Calculations on the ordered Cd₀.₅Zn₀.₅S (112̄0) surface (P3m1, No. 156) (d_slab = 3.9 Å) with HSE06@PBE yield a CBM depth below vacuum of 3.33 eV. Calculations on the neutral V_Al defect (11-fold site) in CoAuAl₃ (P3m1, No. 156) (pure-element reservoirs, 30-atom supercell) with DFT (PBE) (remark: doubtful: it includes the strain energy of another functional's geometry) yield a defect formation enthalpy ΔH_f of 1.92 eV. Calculations on the MgCd₂Se₃ (101̄0) surface (P6₃mc, No. 186) (d_slab = 11.3 Å) with DFT (PBE) yield a CBM depth below vacuum of 4.37 eV. Calculations on the W_Zr defect in BaZrAg₂Sb₄ (P4mm, No. 99) (1/4 substitution) with DFT (LDA) yield an a of 4.268 Å, a cell parameter along the c axis of 10.78 Å, an average distance from the dopant site to its 12 nearest neighbors of 3.137 Å and a volumetric strain based on volume per atom of -0.815 %. With DFT (PBE), we obtain for a 2D sheet of iron(II) chloride (R3̄m, No. 166) (thickness 1 layer) an electron work function of 5.11 eV. With DFT (PBEsol), we obtain for a 2D sheet of Al₅In₃Ga₄Te₂Se₁₀ (remark: doubtful) a CBM depth below vacuum of 3.91 eV. Calculations on the TaPbSe₂ (112̄0) surface (P6̄m2, No. 187) (d_slab = 5.1 Å) with r²SCAN+rVV10 yield an electronic density of states near the Fermi level (within about 0.2 eV) of 0.477 states/eV per atom. As measured, CoB (Pnma) has a = 5.243, b = 3.037, c = 3.948 Å (diffraction, on the paper's own axes) and a density of 7.25 g/cm³ (single crystal, 291 K, specific gravity). Calculations on cobalt monoboride (Pnma, No. 62) with DFT (PBE) yield an a of 5.175 Å, a unit-cell edge length b of 3.064 Å, a cell parameter along the c axis of 3.923 Å, a crystal density of 7.446 g/cm³, a nearest-neighbor distance averaged over all atoms of 1.964 Å and a minimum interatomic distance of 1.844 Å. Measurements on GaSe (phase not stated) find an electron affinity of 3.35 eV. Calculations on a 2D sheet of β-gallium(II) selenide (thickness 1 layer) with HSE06@PBE yield a CBM depth below vacuum of 3.42 eV. Calculations on Sr4Hf4Pb4BiAs (P1) with MS2 yield a calculated energy band gap of 0.00 eV. Calculations on Mg₄Cr₄P₄BrCl₃ (Imm2, No. 44) with DFT (PBEsol) yield a calculated energy band gap of 0.00 eV. With DFT (LDA), we obtain for the GaAl₂P₂N (100) surface (Imm2, No. 44) (d_slab = 9.0 Å) an IP of 5.40 eV.